Computed values

Q: What does SevenNet-0 (machine-learned potential) give for hexagonal cadmium(II) telluride?
A: The ΔE relative to the ZB phase is 0.02 meV per atom.

Task: estimate the HSE06@PBE result for monoclinic ordered ZnSe₀.₅Te₀.₅ (Pm).
Answer: theoretical minimum vertical band gap 1.869 eV
When ZnSe0.5Te0.5 (alloy, F-43m) is measured, the band gap is 2.12 eV.

Task: estimate the r2SCAN result for alpha-gallium(III) nitride (biaxial ε_∥ = -0.75%, (0001) plane).
Answer: energy difference ΔE with respect to the unstrained lattice 1.996 meV per atom and average of the two in-plane principal stresses (tension taken as positive) -3.523 GPa

Task: estimate the PBE result for 8H-zinc(II) sulfide (P6₃mc) (biaxial ε_∥ = -1%, (101̄0) plane).
Answer: direction-averaged hole mass m_h (harmonic mean) 0.392 m0, energy difference ΔE with respect to the unstrained lattice 1.972 meV per atom and average of the two in-plane principal stresses (tension taken as positive) -1.323 GPa
Experiment gives unstrained ZnS (phase not stated) a hole mass of 0.59 m_e.

Q: What does r2SCAN give for hexagonal Ti₂Ta₄C₃N₃ (P6̄2m)?
A: The electronic density of states near the Fermi level (within about 0.4 eV) is 0.668 states/eV per atom.

Q: What does r2SCAN give for TaW7 (Cmmm)?
A: The formation energy from the elements is -0.03 eV per atom.

Task: estimate the PBE result for Ba2TiSnO6 (P4/mmm) (+1.2% uniaxial strain along [001]) (remark: doubtful).
Answer: direction-averaged hole mass m_h (harmonic mean) 1.168 m0

Q: What does LDA give for hexagonal table salt (P6₃/mmc)?
A: The theoretical minimum vertical band gap is 4.355 eV.
When NaCl (Fm-3m) is measured, the band gap is 8.6 eV (298 K).

Task: estimate the PBEsol result for tetragonal GeAs₂Te₄ (I4̄m2) (at p = 2 GPa) (remark: doubtful).
Answer: electronic density of states near the Fermi level (within about 0.2 eV) 0.356 states/eV per atom

Q: What does optB88-vdW give for CdI2-type magnesium diiodide (biaxially strained by +1.6% in the (0001) plane, cell otherwise fixed) (remark: without LO-TO splitting)?
A: The highest phonon wavenumber at q = 0 (without LO–TO splitting) is 259 cm-1.

Q: What does GW (G0W0@PBE) give for orthorhombic ordered Sc₀.₇₅In₀.₂₅N (Cmmm)?
A: The theoretical minimum vertical band gap is 1.706 eV.

Q: What does PBE+D3 give for WZ aluminium arsenide?
A: The lowest q = 0 optical phonon frequency ν_opt (minus sign if imaginary) is 70.20 cm-1.

Q: What does PBE give for orthorhombic In₂Ag₉Au (Cmmm) (under uniaxial strain of +1.6% in the [100] direction)?
A: The electronic density of states near the Fermi level (within about 0.4 eV) is 0.294 states/eV per atom.

Task: estimate the PBEsol result for rhombohedral Fe₃RuC₄ (R3).
Answer: formation energy from the elements 0.52 eV per atom

Task: estimate the PBE result for 2H-copper scandium oxide.
Answer: theoretical band gap 2.38 eV
When CuScO2 (3-layer polytype, R-3m) is measured, the optical gap is 3.88 eV (powder, UV-vis absorption spectra).

Q: What does SevenNet-l3i5 (machine-learned potential) give for trigonal SnNi₃PtSi (P3m1)?
A: The C11 is 176.5 GPa, the C12 is 273.6 GPa, the C13 is 126.5 GPa, the C33 is 129.2 GPa and the C44 is -37.34 GPa.

Q: What does AM05 give for rhombohedral Mg₂SeSO₂ (R3m)?
A: The formation energy from the elements is -1.15 eV per atom.

Q: What does SevenNet-l3i5+D3(BJ) (machine-learned potential) give for rhombohedral antimony tritelluride (R3̄m)?
A: The C44 is 26.04 GPa, the Hill-averaged Poisson ratio is 0.313, the aggregate compressional wave velocity V_P is 3.062 km/s, the aggregate shear-wave velocity V_S is 1.597 km/s and the Debye temperature Θ_D from the average sound velocity is 168.6 K.
In experiments on Sb2Te3 (R-3m), the longitudinal speed of sound is 2900 m/s (bulk reference value), the transverse speed of sound is 1.75 km/s (polycrystal, 300 K, resonant ultrasound) and the Debye temperature is 160 K.

Q: What does SevenNet-0 (machine-learned potential) give for orthorhombic Sr₃As₄ (Fdd2)?
A: The formation energy from the elements is -0.95 eV per atom.

Q: What does PBE give for tetragonal Hf₂SrBaO₆ (P4/mmm) (biaxial ε_∥ = -2%, (001) plane)?
A: The energy difference ΔE with respect to the unstrained lattice is 14.73 meV per atom and the average of the two in-plane principal stresses (tension taken as positive) is -8.282 GPa.

Task: estimate the PBEsol result for hexagonal titanium monoaluminide (P6̄m2).
Answer: electronic density of states near the Fermi level (within about 0.2 eV) 1.284 states/eV per atom and average band velocity magnitude at E_F 2.908 10⁵ m/s

Q: What does RPBE give for hexagonal La₃BaP₃S (P6̄m2)?
A: The theoretical band gap is 0.94 eV.

Q: What does EAM (force field) give for W7Co (Im-3m)?
A: The lowest q = 0 optical phonon frequency ν_opt (minus sign if imaginary) is 108.1 cm-1.

Task: estimate the PBE+D3(BJ) result for tetragonal Al₃NAs₂ (I4̄m2).
Answer: Hill-averaged shear modulus G_H 48.41 GPa, Young's modulus (Voigt–Reuss–Hill average) 123.7 GPa, C11 178.9 GPa, C12 51.52 GPa and C13 70.05 GPa

Task: estimate the PBE result for cubic trichromium silicide (Fm3̄m) (remark: doubtful).
Answer: theoretical band gap 0.00 eV
In the lab, Cr3Si (A15, Pm-3n) shows a band gap of 0 eV (metallic, no gap).

Task: estimate the PBEsol result for monoclinic AlGaIn₂O₆ (Cm).
Answer: mean atomic volume 12.1 A^3/atom

Task: estimate the EAM (force field) result for orthorhombic MoTi (Cmmm) (under uniaxial strain of -2.4% in the [010] direction, other dimensions fixed) (remark: doubtful: it relaxed to a cell whose proportions differ from the given one's by over 8%).
Answer: energy difference ΔE with respect to the unstrained lattice 8.861 meV per atom and longitudinal stress in uniaxial tension (+) or compression (−) -7.340 GPa

Task: estimate the LDA result for monoclinic ordered Hf₀.₅Ti₀.₅O₂ (P2₁/m) (in the unit cell of HfZrO₄).
Answer: theoretical band gap 2.42 eV
Experimentally, Hf0.5Ti0.5O2 (orthorhombic, Pbcn) has an optical gap of 3.42 eV (film, as deposited, indirect allowed transition, XPS Hf:Ti 0.48:0.52, optical absorption).

Q: What does PBE give for orthorhombic titanium monosilicide (Cmmm) (under uniaxial strain of +1% in the [100] direction)?
A: The mean atomic volume is 14.6 A^3/atom.

Task: estimate the PBEsol result for rhombohedral AlInO₃ (R32) (biaxial ε_∥ = -2%, (101̄0) plane).
Answer: unit-cell edge length c 13.32 Å, theoretical density 6.118 g/cm^3, nearest-neighbor distance averaged over all atoms 1.945 Å, min. In–1NN distance 2.047 Å, d_max from In to its first coordination shell 2.315 Å and (101̄0) out-of-plane strain 1.769 %

Task: estimate the LAK result for monoclinic SnK₂GeCl₆ (Pm) (remark: doubtful).
Answer: direction-averaged hole mass m_h (harmonic mean) 1.008 m0

Task: estimate the PBE result for willemite-II trisilicon tetranitride (I4̄3d) (biaxial ε_∥ = -2.4%, (111) plane).
Answer: theoretical minimum vertical band gap 4.092 eV
In experiments on unstrained Si3N4 (γ, spinel, Fd-3m), the band gap is 5.05 eV.